Co₂NiSi₃V₃ (P3m1, trigonal) was studied in DFT-PBE, where its mean atomic volume equals 13.6 Å³/atom.

Within PBE+D3(BJ), As₂PbSn (R3m, rhombohedral) (under biaxial strain of +0.8% in the (0001) plane) is found to have an out-of-plane strain normal to (0001) of -0.566 %.

murashkoite (iron monophosphide) was studied in DFT-PBE, where its density equals 6.274 g cm⁻³, its mean nearest-neighbour (NN) spacing equals 2.235 angstrom, its cell length a equals 5.179 angstrom, its b-axis length equals 3.066 angstrom, its c lattice constant equals 5.789 angstrom and its avg. NN distance at the P site (6 neighbors) equals 2.298 angstrom. In experiments on it, the density is 6.07 g/cm³ (MnP type, 298 K) and a = 5.197, b = 3.099, c = 5.794 Å (orthorhombic MnP-type, 300 K, Pnma setting, diffraction, on the paper's own axes).

Within rev-vdW-DF2, BaTeSe (Fmmm) is found to have a computed smallest valence-to-conduction band gap at the same k-point of 1.049 eV.